According to PET-OMat-S (machine-learned potential), AuZn5 (P-62m) has a bulk modulus of 75 GPa.

According to PET-MAD-S 1.6 (machine-learned potential), monoclinic Cd₂AgInS₄ (Cm) has a bulk modulus of 55 GPa.

At the EAM (force field) level, Co2PtNi9 (P-3m1) shows a bulk modulus of 191 GPa.

At the PET-OMat-S (machine-learned potential) level, cubic SrRuO₃ (Pm3̄m) shows a bulk modulus of 150 GPa. Experimentally, SrRuO3 (orthorhombic perovskite, Pnma) has a bulk modulus of 192 GPa (powder, 300 K, high-pressure XRD equation of state).

At the PET-OMAD-S (machine-learned potential) level, Ba3Pd3Ga2SiGe6 (Fmm2) shows a bulk modulus of 71 GPa.

At the PET-OMAD-S (machine-learned potential) level, cubic PdSnS (P2₁3) shows a bulk modulus of 106 GPa.

According to MACE-MPA-0 (machine-learned potential), orthorhombic Ti₇Rh (Immm) has a bulk modulus of 137 GPa.

At the PET-OMAD-S (machine-learned potential) level, monoclinic Li₆Ba₄TaNbN₈ (C2) shows a bulk modulus of 65 GPa.

At the PET-OMat-S (machine-learned potential) level, monoclinic Bi₄MoWO₁₂ (C2) shows a bulk modulus of 62 GPa.

According to GGA-PBEsol, monoclinic BaNi₃P₂ (C2/m) has a bulk modulus of 93 GPa.

According to PET-OMAD-S (machine-learned potential), trigonal Pb₅SnS₃Se₃ (P3m1) has a bulk modulus of 52 GPa.

At the PET-OMat-S (machine-learned potential) level, hexagonal Nb₂Mn₃Si (P6₃/mmc) shows a bulk modulus of 176 GPa.